ordered In0.6Al0.4P (space group C2, No. 5) / hybrid DFT (HSE06) / theoretical energy band gap: 2.38 eV; vs measured: In0.6Al0.4P (alloy, P63mc): band gap = 2.23 eV (nanostructure, 300 K, photoluminescence)
La-Ni-Sn compound La2NiSn4 (space group Amm2, No. 38), (110) slab, 8.0 Å thin film / HSE12s / electron work function: 3.56 eV
calcium ruthenium lead oxide CaRuPb2O6 (space group P21/c, No. 14), V_O^0 center (site 1 of 3), 40-atom supercell, elemental reference states / hybrid DFT (HSE06) (remark: doubtful: it includes the strain energy of another functional's geometry) / energy of formation: 1.11 eV
NdP5 (space group P21/m), (001) surface, 5.2 Å film / DFT-PBEsol / net magnetic moment μ: 0.50 μB/atom
zirconium tin sulfide ZrSn3S8 (space group P2/m, No. 10) / MACE-MPA-0 (machine-learned potential) (remark: doubtful: it includes the strain energy of another functional's geometry) / formation energy per atom: -0.64 eV/atom
Y-Ni-Au-In compound Y3Ni2AuIn3 (space group P31m, No. 157), La_Y center, site fraction 1/9 / WC (remark: doubtful: it includes the strain energy of another functional's geometry) / substitution energy: 0.29 eV
Ru-Co-Cu compound RuCo2Cu (space group P4/mmm, No. 123) / DFT (r2SCAN) / density of states within about 0.4 eV of the Fermi energy: 0.568 states/eV per atom / spin polarization around the Fermi energy: -23.16 % / largest atomic spin magnetic moment: 2.042 Bohr magnetons
rutile-type RuO2 / DFT (r2SCAN) / density of states within about 0.4 eV of the Fermi energy: 0.611 states/eV per atom
copper indium oxide Cu2InO4 (space group I41/a, No. 88) / DFT (LDA) / density of states within about 0.4 eV of the Fermi energy: 0.480 states/eV per atom / largest atomic spin magnetic moment: 0.000 Bohr magnetons
Zr-Ir-Rh-Ga compound Zr3Ir2RhGa3 (space group P-62m, No. 189), (10-10) slab, 6.2 Å thin film / DFT-PBEsol / electron work function: 3.95 eV
barium scandium oxide Ba2Sc2O5 (space group Pbam, No. 55), P_O center (site 2 of 3), site fraction 1/20 / mTASK / cell spin magnetic moment: 1 Bohr magnetons / largest atomic spin magnetic moment: 0.392 Bohr magnetons
AuAsSe (space group Pca21) / rev-vdW-DF2 / atomic volume: 23.3 Å^3/atom
ordered Mg0.5Zn0.5O (space group P3m1, No. 156), Ag_Mg center (site 2 of 3), site fraction 1/9 / PET-OMat-S (machine-learned potential) / substitution energy: 6.06 eV
La-Ru-Cu compound La3Ru2Cu4 (space group C2/m, No. 12) / r²SCAN+SOC / density of states within about 0.2 eV of the Fermi energy: 0.601 states/eV per atom
Nb-Ir-Al compound NbIr4Al5 (space group P4/mmm, No. 123), (110) slab, 8.4 Å thin film / hybrid DFT (HSE06) / theoretical energy band gap: 0.00 eV
zirconium carbide Zr2C (space group P-3m1, No. 164), Zr_i^0 center, 27-atom supercell / r²SCAN+SOC / density of states within about 0.4 eV of the Fermi energy: 0.792 states/eV per atom
Nb3Rh (space group Pm-3n), Li substituting for Rh, 1 in 8 / DFT-PBEsol / substitution energy: 2.61 eV
ordered Hg0.6Zn0.4Te (space group Cm, No. 8), Se_Te center (site 4 of 5), site fraction 1/15 / DFT (r2SCAN) / lattice constant a: 7.781 Å / b-axis length: 4.493 Å / lattice parameter c: 18.61 Å / avg. dopant–NN distance (4 neighbors): 2.601 Å / change in average atomic volume: -1.256 %
Ir4P5N3 (space group P1, No. 1) / SevenNet-l3i5 (machine-learned potential) / S-wave velocity of the polycrystalline material: 2.270 km/s / θD^el: 320.2 K
PtPdTe3S, Ni substituting for Pt in a sheet, 1 in 4 / vdW-DF-cx (remark: doubtful) / electron work function: 4.48 eV
Rh-Sn compound Rh3Sn (space group P63/mmc, No. 194), (10-10) slab, 14.5 Å thin film / r²SCAN+SOC / γ_surf: 1.43 J/m^2
titanium vanadium nitride TiV2N (space group P4/nmm, No. 129), (100) slab, 9.0 Å thin film / r²SCAN-L / electron work function: 3.50 eV
tin germanide Sn3Ge4 (space group Cm, No. 8), V_Ge^0 center (site 3 of 8), Ge-rich environment, 42 atoms per supercell / DFT (LDA) (remark: doubtful: it includes the strain energy of another functional's geometry) / energy of formation: 2.17 eV
Si6Ge5Sn (space group P-4m2, No. 115), Sn_Ge^0 center (site 1 of 3), 24-atom supercell, elemental reference states / MACE-MPA-0 (machine-learned potential) / energy of formation: 0.46 eV
Nb-Mo compound Nb5Mo4 (space group P-3m1, No. 164), (10-10) slab, 7.8 Å thin film / r²SCAN+SOC (remark: doubtful: it includes the strain energy of another functional's geometry) / γ_surf: 2.95 J/m^2
Hf2CSe(11-20) (space group R3m, No. 160), 5.1 Å thin film / DFT (r2SCAN) / γ_surf: 2.10 J/m^2
CdCaPH (space group P63mc, No. 186), V_P^0 center, 32-atom supercell, elemental reference states / r²SCAN+D3(BJ)-ATM (remark: doubtful) / energy of formation: 2.89 eV
mitrofanovite Pt3Te4 (space group R-3m, No. 166), N_Te center (site 2 of 2), site fraction 1/16 / hybrid DFT (HSE06) / substitution energy: 4.25 eV
barium vanadium sulfide Ba2VS4 (space group I4/mmm, No. 139) / DFT (r2SCAN) / density of states within about 0.2 eV of the Fermi energy: 0.378 states/eV per atom / spin polarization around the Fermi energy: 93.56 % / largest atomic spin magnetic moment: 1.152 Bohr magnetons
Sc-Pt-In compound ScPt6In (space group P4/mmm, No. 123), Al_In center, site fraction 1/4 / DFT (r2SCAN) / substitution energy: -1.01 eV
CdSiP2 (space group I-42d, No. 122), Bi_Cd center, site fraction 1/10 / DFT (r2SCAN) / substitution energy: 2.55 eV
CaY2ZrO6 (space group R3), Lu substituting for Y (site 2 of 2), 1 in 8 / optB88-vdW (remark: doubtful: it includes the strain energy of another functional's geometry) / substitution energy: 0.25 eV